{"compound": "oxygen", "space_group": "I4/mmm, No. 139", "method": "vdW-DF2", "atomic volume [A^3/atom]": 11.5}
{"compound": "AuCuIn2Bi4", "space_group": "P3m1", "method": "PET-OMat-S (machine-learned potential)", "atomic volume [A^3/atom]": 28.5}
{"compound": "Ti2RuNiBi2", "space_group": "I-42d, No. 122", "system": "+0.8% biaxial strain in the (001) plane", "method": "HSE", "atomic volume [A^3/atom]": 19.2}
{"compound": "La4Ti3O12", "space_group": "R-3, No. 148", "system": "-3% biaxial strain in the (11-20) plane", "method": "GGA-PBEsol", "atomic volume [A^3/atom]": 11.6, "experiment": "unstrained La4Ti3O12 (R-3): volume = 12.33 Å³/atom (diffraction)"}
{"compound": "La3ScPt4", "space_group": "P4/mmm, No. 123", "method": "r²SCAN", "atomic volume [A^3/atom]": 22.6}
{"compound": "Sn3Ge2Si7", "space_group": "P3m1, No. 156", "method": "GGA-PBEsol", "atomic volume [A^3/atom]": 23.8}
{"compound": "Sr2PtAuGa12", "space_group": "I4/mmm, No. 139", "method": "GGA-PBEsol", "atomic volume [A^3/atom]": 19.4}
{"compound": "In4Ga2P3As3", "space_group": "P-4m2, No. 115", "method": "r²SCAN", "atomic volume [A^3/atom]": 25.1}
{"compound": "Ga5P4As", "space_group": "R-3m, No. 166", "method": "GFN1-xTB (tight binding)", "atomic volume [A^3/atom]": 18.8}
{"compound": "LiAgC2", "space_group": "P-6m2, No. 187", "method": "r²SCAN", "atomic volume [A^3/atom]": 16.4}
{"compound": "fluorite-type plumbic oxide", "system": "at 4.5 GPa", "method": "rSCAN", "atomic volume [A^3/atom]": 12.2, "experiment": "PbO2 (P42/mnm) at ambient pressure: volume = 13.88 Å³/atom (diffraction)"}
{"compound": "Hf2V3Rh", "space_group": "R-3m", "method": "BLYP", "atomic volume [A^3/atom]": 16.9}